DFT results

Ga2AlAsS3 [Cm]
functional: PBEsol
remark: doubtful
average ε_∞: 7.039
orientationally averaged refractive index in the long-wavelength limit: 2.653

Ni3Zn [P4/mmm]
functional: r2SCAN+SOC
density of electronic states g(E) within roughly 0.2 eV on either side of the Fermi level: 0.932 states/eV per atom
max. atomic spin moment m_s: 0.802 μ_B
maximum magnitude of the site-projected orbital moment: 0.054 μ_B

Ba2CaMg6Sb6 [P-31m]
functional: MS0
remark: doubtful: it includes the strain energy of another functional's geometry
energy of mixing ΔE_mix (reference states: CaMg2Sb2 and BaMg2Sb2, both in space group P-3m1): 12.56 meV atom⁻¹

Sn3Ge3Se2Te4 [Cm], at 4.5 GPa
functional: r2SCAN+rVV10
softest optical mode frequency at q = 0 (negative if unstable): 48.74 cm-1

V2MoO8 [Cmm2], +1% biaxial strain in the (001) plane
functional: HSE12
computed minimum direct band gap: 2.975 eV

ordered Ba2Sb0.75P0.25 [Amm2]
functional: r2SCAN
avg. distance from P to its 9 NNs: 3.591 Å

Ga3P2As [I-4m2], -2% biaxial strain in the (001) plane
functional: PBEsol on HSE06 bands with spin–orbit coupling
directionally averaged electron mobility at 300 K: 379.9 cm² V⁻¹ s⁻¹
μ_n (∥ strain plane, avg., 300 K): 318.9 cm² V⁻¹ s⁻¹
mobility of electrons along the normal to the strained plane at T = 300 K: 501.9 cm² V⁻¹ s⁻¹
isotropically averaged hole mobility (T = 300 K): 607.0 cm² V⁻¹ s⁻¹
300 K average hole mobility in the plane of the applied strain: 670.5 cm² V⁻¹ s⁻¹
mobility of holes along the normal to the strained plane at T = 300 K: 479.9 cm² V⁻¹ s⁻¹

ZnPd2Cu [Fm-3m]
functional: r2SCAN
heat of formation: -0.42 eV/atom

PtAg3 [P4/mmm]
functional: r2SCAN
in-plane ρ_0 × λ (⊥ c): 8.427 10⁻¹⁶ Ω m²
ρλ along the c-axis: 13.61 10⁻¹⁶ Ω m²

wurtzite InN [P63mc], +3.6% shear strain between [1-100] and [11-20]
functional: revM06
computed minimum direct band gap: 2.178 eV
experimental value: unstrained InN (P63mc): band gap 0.7 eV (photoluminescence)

Eu2Cu2SiGe [P-6m2]
functional: HISS
remark: doubtful: it relaxed to a cell whose proportions differ from the given one's by over 8%
softest optical mode frequency at q = 0 (negative if unstable): 68.28 cm-1

Sr3P2 [P-3m1]
functional: PBEsol
cell parameter a: 5.085 Å
lattice constant c: 6.576 Å
density ρ: 3.663 g/cc
mean distance to the closest neighbouring atom: 3.056 Å
avg. distance from P to its 8 NNs: 3.172 Å
experimental value: Sr3P2 (phase not stated): density 2.68 g/cm³

Ba2AgCu [R3m], -1% biaxial strain in the (11-20) plane
functional: BEEF-vdW
density of electronic states g(E) within roughly 0.2 eV on either side of the Fermi level: 0.738 states/eV per atom
average Fermi velocity: 3.478 10⁵ m/s
E_strain: 0.805 meV atom⁻¹
mean biaxial stress (tension positive): -0.288 GPa

BaLaTi2O5 [P4/mmm]
functional: r2SCAN
computed bandgap energy: 0.00 eV

Mg2CdZnTe4 [Cm], +0.75% uniaxial strain along [010]
functional: r2SCAN
computed bandgap energy: 1.95 eV

Bi2SbAsSe2Te4 [Pm]
functional: optB86b-vdW
remark: doubtful: the gap is so narrow that the bands may be inverted
average electron effective mass: 0.16 m_0

AgCd2GaO4 [Pmn21]
functional: HISS
computed minimum direct band gap: 2.346 eV

Hf3V3C5N [P4/mmm]
functional: r2SCAN+D3(BJ)
remark: doubtful
spin polarisation in the vicinity of the Fermi level: 33.75 %

ordered Ge0.5Sn0.5O2 [P2/c]
functional: r2SCAN
elastic-constant Debye temperature T_D: 623.6 K

PbCd2S3 [Imm2]
functional: DD-RSH-CAM
computed bandgap energy: 2.95 eV

Mo2SSe2Te [R3m], +2.4% biaxial strain in the (0001) plane
functional: rVV10
softest optical mode frequency at q = 0 (negative if unstable): 26.93 cm-1

CaF2 [Fm-3m]
functional: PBEsol
longitudinal sound velocity v_l (polycrystalline): 6.626 km s⁻¹
speed of sound (shear waves, polycrystal): 3.598 km s⁻¹
elastic-constant Debye temperature T_D: 505.0 K
experimental value: longitudinal speed of sound 6.667 km/s (fluorite, 298 K, Hill average of single-crystal constants, pulse ultrasonic), transverse speed of sound 3.664 km/s (fluorite, 298 K, Hill average of single-crystal constants, pulse ultrasonic), Debye temperature 474 K (from Debye-type fit to thermal expansion)

ZrNb3C3 [R3m], at 3 GPa
functional: HSE03
computed bandgap energy: 0.00 eV

In2PAs [C2/m]
functional: TM
remark: doubtful: it includes the strain energy of another functional's geometry
heat of formation: -0.03 eV/atom